Calculated properties

Q: What does r²SCAN give for IrAgCu3 [Cm] (remark: without LO-TO splitting)?
A: The ω_max(Γ) is 244 cm-1.

Task: estimate the AM05 result for Mg4PdAg [P4/mmm] (remark: without LO-TO splitting).
Answer: ω_max(Γ) 298 cm-1

Experiment gives unstrained LiNbO3 (R-3) a highest zone-centre phonon of 738 cm⁻¹ (powder, Raman scattering).
Task: estimate the PBEsol result for ilmenite LN (+1% biaxial strain in the (0001) plane) (remark: without LO-TO splitting).
Answer: ω_max(Γ) 765 cm-1

Task: estimate the PET-OMat-S (machine-learned potential) result for ordered SnSe₀.₆Te₀.₄ [Immm, orthorhombic] (remark: without LO-TO splitting).
Answer: ω_max(Γ) 140 cm-1

Task: estimate the r²SCAN result for Ba₂LiO₂Br [R-3m, rhombohedral] (on the lattice of Sr2LiO2Br) (remark: without LO-TO splitting).
Answer: ω_max(Γ) 993 cm-1

Task: estimate the r²SCAN result for Ba₃GeS₄O [R3m, rhombohedral] (remark: without LO-TO splitting).
Answer: ω_max(Γ) 680 cm-1

Task: estimate the r²SCAN result for CaIrRuSi2 [I-4m2] (on the lattice of CaIrRuGe2) (remark: without LO-TO splitting).
Answer: ω_max(Γ) 362 cm-1

Q: What does PBEsol give for Co₂RhNi₃Mg₆ [Immm, orthorhombic] (+2% biaxial strain in the (001) plane) (remark: without LO-TO splitting)?
A: The ω_max(Γ) is 330 cm-1.

Task: estimate the PBEsol result for WO3 [Pm-3m] (+4.5% shear strain between [001] and [110]) (remark: without LO-TO splitting).
Answer: ω_max(Γ) 613 cm-1

Task: estimate the PBEsol result for Mg₃NF₃ [Pm-3m, cubic] (remark: without LO-TO splitting).
Answer: ω_max(Γ) 586 cm-1

Task: estimate the HSE06 result for Mo5Ru3 [Cmmm] (remark: without LO-TO splitting).
Answer: ω_max(Γ) 249 cm-1

In experiments on NiSi (Pnma), the highest zone-centre phonon is 398 cm⁻¹ (film, Raman scattering at room temperature).
Q: What does r²SCAN give for B20 nickel monosilicide [P2₁3, cubic] (-2% biaxial strain in the (001) plane) (remark: without LO-TO splitting)?
A: The ω_max(Γ) is 401 cm-1.

Task: estimate the HISS result for CaZnGa₂Al [I-4m2, tetragonal] (+3% biaxial strain in the (001) plane, other dimensions held) (remark: without LO-TO splitting).
Answer: ω_max(Γ) 262 cm-1

Task: estimate the MACE-MPA-0 (machine-learned potential) result for Al₄Pb [I4/m, tetragonal] (remark: without LO-TO splitting).
Answer: ω_max(Γ) 201 cm-1

Q: What does PBEsol give for AgCdIrH₆ [F-43m, cubic] (on the lattice of NaCdIrH6) (remark: without LO-TO splitting)?
A: The ω_max(Γ) is 2059 cm-1.

Q: What does GFN1-xTB (tight binding) give for Ti3TaCN3 [P4/mmm] (remark: without LO-TO splitting)?
A: The ω_max(Γ) is 789 cm-1.

Task: estimate the PBEsol result for K₂AuCuTe₂ [C2/m, monoclinic] (remark: without LO-TO splitting).
Answer: ω_max(Γ) 273 cm-1

Task: estimate the PET-MAD-S 1.6 (machine-learned potential) result for SrGeBr [R-3m, rhombohedral] (remark: without LO-TO splitting).
Answer: ω_max(Γ) 219 cm-1

Task: estimate the PBEsol result for VWMoSi₆ [Fmm2, orthorhombic] (remark: without LO-TO splitting).
Answer: ω_max(Γ) 438 cm-1

Q: What does PBEsol give for ordered Na₀.₅Li₀.₅CuBr₂ [I222, orthorhombic] (remark: doubtful: it relaxed to a cell whose proportions differ from the given one's by over 8%; without LO-TO splitting)?
A: The ω_max(Γ) is 308 cm-1.

Q: What does PBEsol give for Hf₂ZrGeO₈ [C222, orthorhombic] (remark: without LO-TO splitting)?
A: The ω_max(Γ) is 820 cm-1.

Task: estimate the r2SCAN+D3(BJ) result for In₄Sb₂S₃ [P-3m1, trigonal] (remark: without LO-TO splitting).
Answer: ω_max(Γ) 271 cm-1

Q: What does r²SCAN give for Ba2IrO4 [I4/mmm] (-1.5% uniaxial strain along [110]) (remark: without LO-TO splitting)?
A: The ω_max(Γ) is 575 cm-1.

Q: What does MACE-MPA-0 (machine-learned potential) give for CoFeB₂ [Amm2, orthorhombic] (remark: without LO-TO splitting)?
A: The ω_max(Γ) is 717 cm-1.